A 2D sheet of molybdenum ditelluride (MoTe₂) was studied in rSCAN, where its calculated bandgap energy equals 1.13 eV.
As measured, unstrained SiO2 (P1) has a volume of 14.74 Å³/atom (diffraction). silica (SiO₂) [P1, no. 1] (+2% isotropic strain within the (001) plane) was studied in Tersoff (force field), where its cell volume per atom equals 18.9 Å³ per atom.
Within GGA-PBEsol, InAg [P6̄m2, no. 187] (+4.5% biaxial strain in (0001), no Poisson relaxation) is found to have a lowest zone-center optical phonon frequency (negative if imaginary) of 65.69 cm⁻¹.
Within WC, ZnCdSe₂ [P3m1, no. 156] (+1% biaxial strain in (0001), no Poisson relaxation) (remark: without LO-TO splitting) is found to have a maximum zone-center phonon frequency (no LO-TO splitting) of 207 cm⁻¹.